rhombohedral Bi4SeS2 [R-3m], neutral Se vacancy, supercell size: 28 atoms, reference: pure elements by vdW-DF-cx (remark: doubtful: it includes the strain energy of another functional's geometry) → defect formation energy 2.33 eV
tetragonal Ba-Pt-Au-Ga compound Ba2Pt3AuGa4 [P-4m2], Pd-for-Pt substitution (4-fold site), site fraction 1/12 by DFT (PBEsol) → substitution energy 0.11 eV
monoclinic Co-Cu compound CoCu3 [C2/m], (010) face, d_slab = 6.1 Å by r2SCAN meta-GGA → work function 4.37 eV
monoclinic palladium nickel telluride Pd2NiTe4 [C2/m] by r2SCAN meta-GGA → lattice constant a 12.90 Å, lattice constant b 4.113 Å, lattice constant c 6.971 Å, density 8.328 g/cm³, mean distance to the nearest neighbour 2.676 Å, β of the conventional cell 122.6 °
monoclinic Cd5HgS3Te3 [Cm] by optPBE-vdW (remark: doubtful: the gap is so narrow that the bands may be inverted) → hole mass (harmonic mean over directions) 0.115 m_e
Pb6S5Te [P2/m], (110) surface, 11.0 Å film by r2SCAN meta-GGA → surface energy 0.36 J/m2
rhombohedral cobalt copper oxide CoCuO3 [R-3], Rh-for-Co substitution, site fraction 1/8 by r2SCAN meta-GGA → lattice constant a 4.868 Å, lattice constant c 13.33 Å, mean distance from the doped site to its 6 nearest neighbours 1.972 Å, change in volume per atom 1.805 %
L12 NbRu3 [Pm-3m] by BEEF-vdW → density of states within about 0.4 eV of the Fermi level 1.104 states/eV per atom
monoclinic HfTi2GeO8 [Pm], neutral interstitial H atom, supercell size: 24 atoms, reference: pure elements by DFT-LDA (remark: doubtful: it includes the strain energy of another functional's geometry) → defect formation energy 0.62 eV
AuCuSn2 [P-3m1] by DFT-LDA → density of states within about 0.4 eV of the Fermi level 0.329 states/eV per atom
monoclinic Pb4SSeTe2 [P2/m], neutral Pb vacancy (next to 2 S, 1 Se and 3 Te), supercell size: 32 atoms, reference: pure elements by r2SCAN meta-GGA → defect formation energy 2.45 eV
HfZr3S8 [R-3m], sheet, 2 layers by DFT-LDA → cleavage energy 0.27 J/m2
orthorhombic dicobalt germanide [Pnma] by r2SCAN meta-GGA → lattice constant a 4.986 Å, lattice constant b 3.821 Å, lattice constant c 7.145 Å, density 9.295 g/cm³, mean distance to the nearest neighbour 2.359 Å, shortest distance between two atoms 2.334 Å; vs experiment: a = 5.02, b = 3.82, c = 7.26 Å (orthorhombic Co2Si-type, XRD, on the paper's own axes); Co2Ge (hexagonal, P63/mmc): density = 8.91 g/cm³ (theoretical)
tetragonal Sc2Rh5B2Si [P4/mbm], Ge-for-Si substitution, site fraction 1/4 by r2SCAN meta-GGA → density of states within about 0.4 eV of the Fermi level 0.249 states/eV per atom
tetragonal hafnium niobium nitride Hf4NbN5 [I4/m] by r2SCAN meta-GGA → density of states within about 0.2 eV of the Fermi level 0.241 states/eV per atom
rhombohedral Pd-Zn-Al compound Pd3Zn2Al2 [R-3m], (0001) face, d_slab = 6.8 Å by r2SCAN meta-GGA → work function 4.10 eV
monoclinic rubidium telluride Rb2Te5 [C2/m] by HSE06 hybrid DFT → volume 40.6 Å³/atom
omega-phase titanium by r2SCAN meta-GGA → volume 17.0 Å³/atom; vs experiment: Ti (P63/mmc): volume = 17.66 Å³/atom (diffraction)
Ca5In2 [C2/c], neutral Ca vacancy (13-fold site), 28-atom cell, In-rich by PET-OMat-S (machine-learned potential) → defect formation energy 0.93 eV
In3Al2As4Sb [Imm2], (010) surface, 8.5 Å film by DFT (PBEsol) → electron affinity 4.08 eV
chalcopyrite copper gallium sulfide, Se-for-Ga substitution, x_Se = 10% by DFT (PBEsol) → net spin moment of the cell 1 μB, largest spin moment on one atom 0.205 μB
tetragonal V-Ga-Al compound V5GaAl2 [I4/mmm], (100) face, d_slab = 9.1 Å by r2SCAN meta-GGA → mean distance to the nearest neighbour 2.557 Å, distance between the film's outermost nuclei 7.651 Å, shortest distance between two atoms 2.476 Å
tetragonal europium cobalt silicide EuCo2Si2 [I4/mmm] by r2SCAN meta-GGA → transverse speed of sound in a polycrystal 3.533 km/s, elastic Debye temperature 467.7 K; vs experiment: Debye temperature = 332 K (single crystal, calorimetric, low-temperature specific heat)
monoclinic Y-Au-Ag compound Y6AuAg5 [P2/m], Hg-for-Au substitution, site fraction 1/4 by SOGGA → density of states within about 0.4 eV of the Fermi level 0.792 states/eV per atom
SnSi8C [Cm], (010) surface, 3.7 Å film by DFT (PBEsol) → electron affinity 4.41 eV
CdZn5Se6 [Cm], Te substituting for Se (site 1 of 6), 1 in 18 by WC (remark: doubtful: it includes the strain energy of another functional's geometry) → substitution energy 0.69 eV
ZnCd3Te4 [P-43m] by DFT-LDA (remark: doubtful: it includes the strain energy of another functional's geometry) → energy of formation -0.34 eV/atom
L12 Ni3Ge, Mn-for-Ge substitution, site fraction 1/8 by r2SCAN+rVV10 → density of states within about 0.4 eV of the Fermi level 0.593 states/eV per atom, spin polarisation near the Fermi level -25.17 %, net spin moment of the cell 8.527 μB, largest spin moment on one atom 3.754 μB
tetragonal Mg-Rh-In compound Mg12RhIn3 [P4/mmm], Pb-for-In substitution (site 2 of 2), site fraction 1/6 by DFT-LDA → density of states within about 0.4 eV of the Fermi level 0.431 states/eV per atom
orthorhombic GaAl2B2N5 [Imm2] by DFT (PBEsol) → shear modulus (Hill average) 160.5 GPa, Young's modulus (Hill average) 396.1 GPa, Poisson's ratio (Hill average) 0.234, Vickers hardness (empirical estimate) 24.24 GPa, longitudinal speed of sound in a polycrystal 10.55 km/s
tetragonal B2PAs [I-42d], (110) face, d_slab = 9.8 Å by DFT (PBEsol) → electron affinity 5.00 eV
tungstenite (tungsten disulfide) [P63/mmc], 2D form, layer count 3 by r2SCAN+D3(BJ) (remark: doubtful) → mean electron mass 0.58 m_e